First-principles data

At the optB88-vdW level, Ti3GeC2 [P63/mmc] shows a B0 of 178 GPa. Experimentally, it has a bulk modulus of 197 GPa (powder, diamond-anvil X-ray diffraction).

According to optB86b-vdW, CuLaOS [P4/nmm] has an E_form of -2.18 eV atom⁻¹.

According to DFT (PBEsol), NaBrO3 [P213] has an a of 6.681 Å. In experiments on it, a = 6.707 Å (295 K).

At the revPBE+D3 level, Se3Zr [P21/m] shows an E_form of -1.10 eV atom⁻¹.

At the B3LYP level, hexagonal O10P4 [R3c] shows a theoretical band gap of 7.96 eV. When O10P4 (amorphous) is measured, the optical gap is 8.6 eV (UV absorption edge).

According to vdW-DF3-opt2, Cl3V [R-3] has an E_form of -1.45 eV atom⁻¹. As measured, Cl3V (R-3) has a formation enthalpy of -580.7 kJ/mol (298 K).

According to LAK, CoSc2 [I4/mcm] (remark: in its own antiferromagnetic order) has a net magnetization of 0.00 μ_B/atom.

At the OFR2 level, BiErPd [F-43m] shows an a of 6.586 Å. As measured, it has a = 6.595 Å (300 K, powder X-ray diffraction).

At the revPBE+D3 level, Fe2Ge3 [P-4c2] shows a net magnetization of 0.00 μ_B/atom.

At the revPBE level, MoPt [Pmma] shows an a of 4.515 Å, a cell parameter along the b axis of 2.759 Å and a lattice parameter c of 4.987 Å. When MoPt (Pmma) is measured, a = 4.475, b = 2.729, c = 4.914 Å (on the paper's own axes).

According to revPBE, CHf2In MAX phase has a longitudinal sound speed of 4.70 km/s, a transverse sound velocity of 2.86 km/s and a TD of 357 K. Experimentally, CHf2In (P63/mmc) has a Debye temperature of 330 K (211 MAX phase, calorimetric).

According to r2SCAN+rVV10, MnO4W [P2/c] (remark: the highest of several in any direction; with HSE06's ε∞) has an ωLO(q → 0) of 880 cm-1.